Computed values

rSCAN gives SnSi5C3Ge3 (P3m1) a formation energy of 0.3 eV/atom.
BEEF-vdW predicts that Mo₂HfSe₄Te₂ (Cm) (remark: doubtful: it includes the strain energy of another functional's geometry) has a formation energy of -0.6 eV/atom.
PBEsol gives BaYAs (I4/mmm) a formation energy of -0.9 eV/atom.
PBEsol gives Ag₂SbAsSe₄ (Imma) a formation energy of -0.1 eV/atom.
SCAN+rVV10 gives GaCaAsO (P6₃mc) (remark: doubtful: it includes the strain energy of another functional's geometry) a formation energy of -1.8 eV/atom.
SevenNet-l3i5 (machine-learned potential) predicts that NiAg₂CuSn₂ intermetallic (Immm) has a formation energy of 0.0 eV/atom.
LDA gives TiRu2Ni3Al4 (P4mm) (remark: doubtful: it includes the strain energy of another functional's geometry) a formation energy of -0.7 eV/atom.
MACE-MPA-0 (machine-learned potential) gives BeZnSe2 (Cc) a formation energy of -0.7 eV/atom.
r2SCAN+D3(BJ) predicts that Ga₅In₃Se₅S₃ (P3m1) has a formation energy of -0.7 eV/atom.
PBEsol predicts that Hf₃V₂In₃ intermetallic (Immm) has a formation energy of 0.0 eV/atom.
PBEsol gives HfIrSn intermetallic (P6̄2m) a formation energy of -0.7 eV/atom.
r²SCAN predicts that CrPd₉Ag₂ intermetallic (P4/mmm) (FM ordering) has a formation energy of -0.1 eV/atom.
SOGGA11 gives Mg₄Pd₆SnPb intermetallic (C2/m) (remark: doubtful: it includes the strain energy of another functional's geometry) a formation energy of -0.6 eV/atom.
LDA gives RbNa3Ga4H4 (Pm) (remark: doubtful: it includes the strain energy of another functional's geometry) a formation energy of -0.2 eV/atom.
Experiment gives C4H10N2O4 (P21/c) a formation enthalpy of -528.4 kJ/mol for C2H5NO2 (298.15 K, Active Thermochemical Tables evaluation). rVV10 gives C₄H₁₀N₂O₄ (P2₁/c) a formation energy of -0.7 eV/atom.
vdW-DF predicts that Ruddlesden-Popper ZrBa₂O₄ (I4/mmm) has a formation energy of -3.5 eV/atom.